Formula	Space group	Case	Method	Result	expt.
RbKBr2F2	No. 63	+1.5% (100) biaxial strain	PET-MAD-S 1.6+D3(BJ) (machine-learned potential)	total energy per atom referenced to zero strain 2.162 meV/atom; half-trace of the in-plane stress tensor (compression negative) 0.875 GPa	-
TiVSi2C4	No. 6	-	DFT-HSE06	average DOS within approximately ±0.4 eV of the Fermi level 0.260 states/eV per atom; highest Γ-point phonon frequency of the simulation cell 800.3 cm⁻¹; TiSi3C4–TiV3C4 mixing energy (Pmm2 endmembers as reference) 94.19 meV/atom	-
Co2N	No. 58	+2.4% (001) biaxial strain	PBEsol+DMFT	maximum long-time d-shell magnetic moment in the paramagnetic phase 0.338 μ_B; highest instantaneous on-site magnetic moment of the d electrons 1.564 μ_B; ratio of the quasiparticle effective mass to the band mass 1.712	-
In3BPSb3	R3m	on the lattice of In3BAsSb3	DFT-r2SCAN	calculated VBM–CBM gap 0.00 eV	-
HfPd2Mg	P63/mmc	-	DFT-r2SCAN	crystallographic density D_x 9.809 g/cm³; mean nearest-neighbour distance 2.691 Å; cell length a 4.361 Å; unit-cell edge length c 8.544 Å; avg. NN distance at the Mg site (6 neighbors) 2.633 Å	-
InAl3Ga3P4Sb3	No. 8	+3% (001) biaxial strain, out-of-plane dimension fixed	DFT (LDA)	calculated VBM–CBM gap 0.15 eV	-
Li4CuNBrCl	No. 44	-	evGW@r2SCAN	calculated VBM–CBM gap 2.74 eV	-
tetragonal PbTiO3	-	-2% uniaxial strain parallel to [100]	DFT-PBEsol	frequency of the lowest Γ-point optical mode (negative values denote imaginary frequencies) 98.54 cm⁻¹	-
NaCaP	No. 216	-	DFT-PBEsol	volume per atom 25.2 Å^3/atom	-
ordered Sc0.2Al0.8N	No. 87	-	DFT-PBEsol	frequency of the lowest Γ-point optical mode (negative values denote imaginary frequencies) 287.2 cm⁻¹; mean electronic dielectric constant ε_∞ 6.234; directionally averaged long-wavelength refractive index 2.497; linear birefringence (e-ray index minus o-ray index) 0.025	Sc0.2Al0.8N (wurtzite, P63mc): refractive index 2.124 (film, at 1550 nm, in the basal plane, prism coupling)
MgZnPbSnS4	No. 10	-	DFT-PBEsol	formation enthalpy -0.71 eV atom⁻¹	-
Ca4NPTe	No. 63	-	DFT-r2SCAN	calculated smallest valence-to-conduction band gap at the same k-point 1.359 eV	-
SrCaSn	No. 62	-	DFT-HSE06	highest Γ-point phonon frequency of the simulation cell 188.8 cm⁻¹	-
ZnIn2SiO6	No. 146	-	MACE-MPA-0 (machine-learned potential)	frequency of the lowest Γ-point optical mode (negative values denote imaginary frequencies) 88.21 cm⁻¹	-
PtCu2	No. 164	-	vdW-DF-C09	average DOS within approximately ±0.2 eV of the Fermi level 0.344 states/eV per atom; mean Fermi speed 8.575 10⁵ m/s	-
Mo4TeSSe6	No. 8	-	rVV10	directional harmonic mean hole mass ⟨1/m_h*⟩⁻¹ 1.004 m₀; polycrystalline shear modulus in the Voigt-Reuss-Hill approximation 30.47 GPa; VRH-averaged elastic modulus E 75.71 GPa; highest Γ-point phonon frequency of the simulation cell 381.0 cm⁻¹; Mo2SSe3–Mo2TeSe3 mixing energy (C2/m endmembers as reference) 2.043 meV/atom; Poisson's ratio (Voigt–Reuss–Hill average) 0.242	-